{"compound": "cubic Mg₆CoO₈", "space_group": "#225", "method": "r2SCAN+U", "enthalpy of formation [eV per atom]": -2.65}
{"compound": "orthorhombic Cu₅O₄", "space_group": "#47", "method": "r2SCAN+U", "magnetic moment [Bohr magnetons per atom]": 0.00}
{"compound": "tetragonal SrIrIn", "space_group": "#129", "method": "r²SCAN", "enthalpy of formation [eV per atom]": -0.42}
{"compound": "CuFeO2", "space_group": "I-42d", "measured": "CuFeO2 (delafossite, R-3m): density = 5.503 g/cm³ (calculated from lattice constants, X-ray cell)", "method": "r2SCAN+U", "crystallographic density D_x [g/cm^3]": 5.29, "energy relative to competing phases [meV/atom]": 97}
{"compound": "monoclinic AuGaTiS₄", "space_group": "#14", "method": "r2SCAN+rVV10", "enthalpy of formation [eV per atom]": -0.94}
{"compound": "rhombohedral LaFeO3", "space_group": "R-3c", "measured": "LaFeO3 (Pnma): ordered moment = 4.6 μB (for Fe), saturation magnetisation = 0.008294 T (weak ferromagnetism of canted antiferromagnet)", "method": "r2SCAN+U", "largest site-resolved magnetic moment [μ_B]": 3.92, "saturation magnetization [T]": 0.00, "ferromagnetic stabilization energy relative to the lowest competing magnetic order [meV per magnetic atom]": -252.5}
{"compound": "orthorhombic Co₂Sn₂Ge", "space_group": "#63", "method": "r²SCAN", "enthalpy of formation [eV per atom]": 0.14}
{"compound": "monoclinic Cu₂IrO₄", "space_group": "#10", "method": "r²SCAN", "magnetic moment [Bohr magnetons per atom]": 0.14}
{"compound": "monoclinic TiRu₂", "space_group": "#8", "method": "r²SCAN", "V/N [Å^3/atom]": 14.1}
{"compound": "tetragonal ZnCoS₂", "space_group": "#122", "method": "r2SCAN+rVV10", "crystallographic density D_x [g/cm^3]": 4.21, "E_coh [eV per atom]": 3.92}
{"compound": "monoclinic Au₂RuMoO₆", "space_group": "#6", "method": "r²SCAN", "remark": "the magnetic order is undecided", "magnetic moment [Bohr magnetons per atom]": 0.06}
{"compound": "monoclinic Cr₂SiBi", "space_group": "#12", "method": "r2SCAN+rVV10", "largest site-resolved magnetic moment [μ_B]": 2.97, "saturation magnetization [T]": 0.00, "abs(P(E_F)) [%]": 3}
{"compound": "NaFeGa4O8", "space_group": "P2/m", "method": "r2SCAN+U", "energy lowering from the most stable collinear to a spiral spin structure [meV per magnetic atom]": 8.8, "spin rotation per unit length along the spiral propagation direction [° per nm]": 432, "spin-spiral period [Å]": 8, "angular deviation δθ from collinearity for the nearest twisted spin pair in the magnetic spiral [°]": 49}
{"compound": "monoclinic TiTa₂AgZnSn₂Ge", "space_group": "#8", "system": "without spin polarization", "method": "r²SCAN", "crystallographic density D_x [g/cm^3]": 9.68, "E_coh [eV per atom]": 4.58, "total DOS at the Fermi energy [per eV per atom]": 0.405}
{"compound": "orthorhombic TiPtCu₂", "space_group": "#62", "method": "r²SCAN", "enthalpy of formation [eV per atom]": -0.50}
{"compound": "Hf4S5", "space_group": "I4/m", "method": "r2SCAN+rVV10", "magnetic moment [Bohr magnetons per atom]": 0.00}
{"compound": "VAsO5", "space_group": "P1", "method": "r²SCAN", "modulus of rigidity [GPa]": 14, "Young's modulus E [GPa]": 34}
{"compound": "orthorhombic RbCuCoO₂", "space_group": "#60", "method": "r2SCAN+U", "crystallographic density D_x [g/cm^3]": 4.51, "energy relative to competing phases [meV/atom]": 55}
{"compound": "Rh4TcO8", "space_group": "R-3m", "system": "double counting: following, bands: r2scan, kelvin: 600", "method": "r2SCAN+DMFT at 600 K", "percentage of magnetic-ion-derived states at the poorer edge of the DMFT gap E_g, reported as 0 if E_g is zero or set by a wide band [%]": 20}
{"compound": "CrTh2N4", "space_group": "I4/mmm", "system": "(103) surface", "method": "r²SCAN", "WF [eV]": 4.15}
{"compound": "NaMgSiF7", "space_group": "Imma", "method": "r²SCAN", "enthalpy of formation [eV per atom]": -3.50}
{"compound": "tetragonal H₄Si₉O₁₆", "space_group": "#82", "method": "r2SCAN+rVV10", "bulk modulus [GPa]": 5}
{"compound": "triclinic Ca₆Pt₃Ge₅P₁₀", "space_group": "#2", "method": "r²SCAN", "magnetic moment [Bohr magnetons per atom]": 0.00}
{"compound": "orthorhombic ZnAl₂Se₄ (zinc aluminum selenide)", "space_group": "#74", "measured": "ZnAl2Se4 (I-4): band gap = 3.52 eV (13 K, optical energy gap)", "method": "HSE", "calculated electronic band gap [eV]": 0.46}